Simulation summary

Compound & Symmetry & Case & Theory & Remark & Result & expt. \\
\hline
cubic Pt-Ni compound Pt7Ni & Fm-3m, no. 225 & -3% [111] uniaxial strain, lateral dimensions fixed & HSEsol & doubtful: the cells may be in different spin or electronic states, so their differences needn't come from the stated change & energy relative to the unstrained cell -44.24 meV/atom; uniaxial stress, positive in tension -16.78 GPa & - \\
trigonal manganese tin chloride MnSnCl6 & P312, no. 149 & - & mTASK & not the ground state & largest spin moment on one atom 4.653 μB & - \\
tetragonal La-Rh-Fe-Bi compound La2Rh4FeBi3 & P-4m2, no. 115 & - & PBEsol & not the ground state & lowest optical phonon at the zone centre (negative if imaginary) 42.60 cm⁻¹ & - \\
monoclinic SiGe & Cm, no. 8 & - & PBEsol & doubtful: the gap is so narrow that the bands may be inverted & electron effective mass 0.24 m_e & - \\
triclinic hafnium zirconium oxide Hf3ZrO8 & P-1, no. 2 & - & HSE06 & - & density 10.66 g/cm³; mean distance to the nearest neighbour 2.125 Å; lattice constant a 6.430 Å; lattice constant b 6.431 Å; lattice constant c 7.242 Å & - \\
orthorhombic Ti2N2O & Cmc2_1, no. 36 & - & PBEsol & - & static dielectric constant 11.7 & - \\
triclinic C6H6BIO2 & P-1, no. 2 & external pressure of 0.5 GPa & rVV10 & doubtful & hole mass (harmonic mean over directions) 3.033 m_e & - \\
monoclinic InAl5P5Sb & Cm, no. 8 & - & LDA & - & calculated band gap 0.76 eV & - \\
orthorhombic uranium ruthenium boride URuB4 & Cmmm, no. 65 & uniaxially strained by +2% along [001] & MS-B86bl & - & density of states within about 0.4 eV of the Fermi level 0.926 states/eV per atom; energy relative to the unstrained cell 4.525 meV/atom; uniaxial stress, positive in tension 7.211 GPa & - \\
monoclinic silver calcium chloride Ag2CaCl4 & C2/m, no. 12 & same cell size and shape as Ag2CaBr4 & DD-r2SCANH & - & calculated band gap 5.38 eV & - \\
C6H8N2O2 & P21/c & at 8 GPa & r2SCAN+D3(BJ) & - & lattice constant a 3.459 Å; lattice constant b 8.450 Å; lattice constant c 8.310 Å; density 1.937 g/cm³; mean distance to the nearest neighbour 1.157 Å; longest distance from N to its first shell of neighbours 1.359 Å & C6H8N2O2 (P21/c): a = 3.997, b = 8.918, c = 8.925 Å (single crystal, 173 K, single-crystal X-ray diffraction, on the paper's own axes) \\
monoclinic Pb2Zn4SSe5 & Cm, no. 8 & - & HSE06 & - & mean distance from the Pb site to its 4 nearest neighbours 2.927 Å & - \\
monoclinic vanadium aluminum oxide V2AlO6 & C2/m, no. 12 & - & optPBE-vdW & - & magnetic moment 0.11 μB/atom & - \\
triclinic C10H12O8 & P-1, no. 2 & external pressure of 3 GPa & r2SCAN+D3(BJ) & doubtful & electron effective mass 3.97 m_e & - \\
orthorhombic Ta-Nb-Ru-Cu compound TaNbRu2Cu4 & Pmm2, no. 25 & uniaxially strained by -2% along [001] & r²SCAN & - & lattice constant a 3.683 Å; lattice constant b 3.921 Å; lattice constant c 7.526 Å; density 11.15 g/cm³; mean distance to the nearest neighbour 2.587 Å; shortest distance from Ta to its first shell of neighbours 2.533 Å & - \\
orthorhombic Ga-Tl-Bi compound GaTlBi2 & Ama2, no. 40 & - & HSE06 & - & calculated band gap 0.00 eV & - \\
monoclinic Ag3POTe3 & Cm, no. 8 & - & MACE-MPA-0 (machine-learned potential) & - & shear modulus (Hill average) 8.65 GPa; Young's modulus (Hill average) 23.38 GPa; Poisson's ratio (Hill average) 0.351; longitudinal speed of sound in a polycrystal 2.578 km/s; transverse speed of sound in a polycrystal 1.236 km/s; elastic Debye temperature 136.9 K & - \\
triclinic C7H5Br2NO2 & P-1, no. 2 & uniaxially strained by -3% along [001] & rVV10 & - & hole mass (harmonic mean over directions) 3.047 m_e; energy relative to the unstrained cell 0.182 meV/atom; uniaxial stress, positive in tension -0.177 GPa & - \\
monoclinic KBiSTe & Cm, no. 8 & - & r²SCAN & doubtful & hole mass (harmonic mean over directions) 1.584 m_e & - \\
triclinic Y3GaSe4S2 & P1, no. 1 & under biaxial strain of +3.6% in the (001) plane & PBEsol & - & volume 25.1 Å³/atom & - \\
Hf2ZrCo4Ge2Si2 & Immm & - & PET-OMat-S (machine-learned potential) & - & lowest optical phonon at the zone centre (negative if imaginary) 64.86 cm⁻¹ & - \\
tetragonal Fe-Co-Cd compound FeCo5Cd2 & I4/mmm, no. 139 & - & LDA & - & density of states within about 0.2 eV of the Fermi level 0.979 states/eV per atom; spin polarisation near the Fermi level -56.24 %; largest spin moment on one atom 2.446 μB & - \\
Cs2BaPb2Te4 & C2/m & - & r²SCAN & - & volume 45.0 Å³/atom & - \\
NaHg & Pm-3m & - & PBEsol & - & density of states within about 0.2 eV of the Fermi level 0.407 states/eV per atom; mean Fermi velocity 10.70 10⁵ m/s; energy relative to the Cmcm structure 17.48 meV/atom & - \\